Within r²SCAN+U, magnesium niobate in P3 is found to have a net magnetization of 0.00 μ_B/atom.
Within r²SCAN+rVV10, Na2TlTaTe4 in I-42m is found to have a net magnetization of 0.00 μ_B/atom.
KBS2 in Immm was studied in r²SCAN+rVV10, where its net magnetization equals 0.00 μ_B/atom.
Within r2SCAN meta-GGA, BaCu4S3 in Cmcm is found to have a net magnetization of 0.00 μ_B/atom.
Within vdW-DF3-opt2, lithium gallium sulfide in P3₁21 is found to have a net magnetization of 0.00 μ_B/atom.
Sr3BrCl2F3 in Pmmn was studied in DFT (PBE), where its net magnetization equals 0.00 μ_B/atom.
NiPS in P213 was studied in DFT (PBE), where its net magnetization equals 0.00 μ_B/atom.
Ni2GeSi in P21/m was studied in DFT (PBE), where its net magnetization equals 0.00 μ_B/atom.
YPt2 in Fd-3m was studied in r2SCAN meta-GGA, where its net magnetization equals 0.00 μ_B/atom.
Within rev-vdW-DF2, LiSn2P2 in R-3m is found to have a net magnetization of 0.00 μ_B/atom.
GaLu₃O₆ in Cmc2₁ was studied in DFT-LDA, where its net magnetization equals 0.00 μ_B/atom.
Measurements on VBO3 (R-3c) find a net moment of 0.362 μB/atom (from static magnetisation). Within r2SCAN meta-GGA, calcite-type vanadium borate is found to have a net magnetization of 0.40 μ_B/atom.
Within r2SCAN meta-GGA, ScLaS₃ in Pnma is found to have a net magnetization of 0.00 μ_B/atom.
Within r2SCAN meta-GGA, Pt₄CrTi₂Mg in I4/mmm is found to have a net magnetization of 0.27 μ_B/atom.
Within HSEsol, Al₂Zn₃Te₆ in C2 is found to have a net magnetization of 0.00 μ_B/atom.
Ir₂LuGe₂ in P4/nmm was studied in DFT (PBE), where its net magnetization equals 0.00 μ_B/atom.
Sn₂PdCa in Cmcm was studied in DFT (PBE), where its net magnetization equals 0.00 μ_B/atom.
Within HSE06 hybrid DFT, Ca2TiGeO6 in I4/m is found to have a net magnetization of 0.00 μ_B/atom.
NaPdH3 in Pm-3m was studied in r2SCAN meta-GGA, where its net magnetization equals 0.00 μ_B/atom.
BaAg₄S₃ in P4/mmm was studied in r²SCAN+rVV10, where its net magnetization equals 0.00 μ_B/atom.
PtSm₂BaO₅ in P4/mbm was studied in r2SCAN meta-GGA (remark: 4f moments left out), where its net magnetization equals 0.00 μ_B/atom.
Within DFT (PBE), TiNbVMo in F-43m is found to have a net magnetization of 0.00 μ_B/atom.
Sr2MnTaO6 in I4/m was studied in r2SCAN meta-GGA, where its net magnetization equals 0.00 μ_B/atom.
TaMnO₃F in Cc was studied in HSE06 hybrid DFT, where its net magnetization equals 0.00 μ_B/atom.
Mo₃Y₂Si₄ in P2₁/c was studied in DFT (PBE), where its net magnetization equals 0.00 μ_B/atom.
IrGdSi in Pnma was studied in DFT (PBE), where its net magnetization equals 0.00 μ_B/atom.
VTi₂FeO₇ in P1̄ was studied in r²SCAN+U, where its net magnetization equals 0.27 μ_B/atom.
Within r²SCANh, Mg4TiSiO8 in P21/m is found to have a net magnetization of 0.00 μ_B/atom.
ordered Cs₀.₅Li₀.₅F in C2/c was studied in r2SCAN meta-GGA, where its net magnetization equals 0.00 μ_B/atom.
Within r²SCAN+rVV10, ThMnSe₃ in Cmcm is found to have a net magnetization of 0.00 μ_B/atom.
Within r²SCAN+rVV10, GaCu₂Te₃ in Imm2 is found to have a net magnetization of 0.00 μ_B/atom.
Rb2AuScCl6 in Fm-3m was studied in r²SCAN+rVV10, where its net magnetization equals 0.00 μ_B/atom.